Task: estimate the vdW-DF-cx result for RbPb₂Br₅ (space group No. 140).
Answer: energy of formation -1.17 eV per atom

Task: estimate the DFT-r2SCAN result for GdPd (space group No. 63).
Answer: volume 22.9 Å³ per atom
Measurements on GdPd (Cmcm) find a volume of 22.41 Å³/atom (diffraction).

Task: estimate the DFT-r2SCAN result for Ag3CuS2 (space group I41/amd).
Answer: energy of formation -0.13 eV per atom

Task: estimate the CAM-B3LYP result for zircon-type ZrSiO₄ (r2SCAN-optimized structure).
Answer: calculated band gap 9.79 eV
As measured, ZrSiO4 (I41/amd) has a band gap of 7.1 eV (estimate from synchrotron-excited luminescence spectra).

Task: estimate the vdW-DF2 result for fluorite-type lanthanum dihydride (space group No. 225).
Answer: net moment 0.00 μB per atom

Q: What does r²SCAN0 give for zinc-blende indium antimonide (structure relaxed with r2SCAN+rVV10)?
A: The calculated band gap is 1.13 eV.
When it is measured, the band gap is 0.17 eV (zinc blende, 300 K, FTIR transmittance).

Q: What does HSEsol give for brucite (magnesium hydroxide) (remark: the highest of several in any direction)?
A: The LO phonon at Γ is 3888 cm⁻¹.

Q: What does LAK give for Bi₂I₄O₁₃ (space group No. 19)?
A: The volume is 16.4 Å³ per atom.
As measured, it has a volume of 15.62 Å³/atom (163 K, diffraction).

Q: What does DFT-PBEsol give for Mn₃Ta₂O₈ (space group No. 88)?
A: The volume is 11.7 Å³ per atom.
Experiment gives it a volume of 11.81 Å³/atom (100 K, diffraction).

Task: estimate the vdW-DF2 result for beta-silver iodide.
Answer: lattice constant a 4.832 Å and lattice constant c 7.952 Å
When AgI (P63mc) is measured, a = 4.592, c = 7.51 Å (wurtzite).

Task: estimate the MACE-MPA-0 (a learned potential that was trained on PBE), at its own relaxed structure and not DFT's result for cubic sodium chlorate.
Answer: volume 15.0 Å³ per atom
When it is measured, the volume is 14.12 Å³/atom (diffraction).

Task: estimate the r²SCAN, corrected for spin-orbit coupling result for Ni2TaAl (space group Fm-3m).
Answer: energy of formation -0.47 eV per atom

Task: estimate the r²SCAN+rVV10 result for alpha-Cd3P2 (space group P42/nmc).
Answer: energy of formation -0.12 eV per atom
Measurements on it find a formation enthalpy of -27.4 kcal/mol, or -0.238 eV/atom (298 K).

Q: What does optB86b-vdW give for SrGeO3 (space group Pm-3m)?
A: The energy of formation is -2.41 eV per atom.

Task: estimate the r²SCANh result for beta-caesium sulfate.
Answer: calculated least direct gap 6.94 eV

Q: What does HSE06+D3 give for zirconium silicon sulfide (space group No. 129)?
A: The energy of formation is -1.50 eV per atom.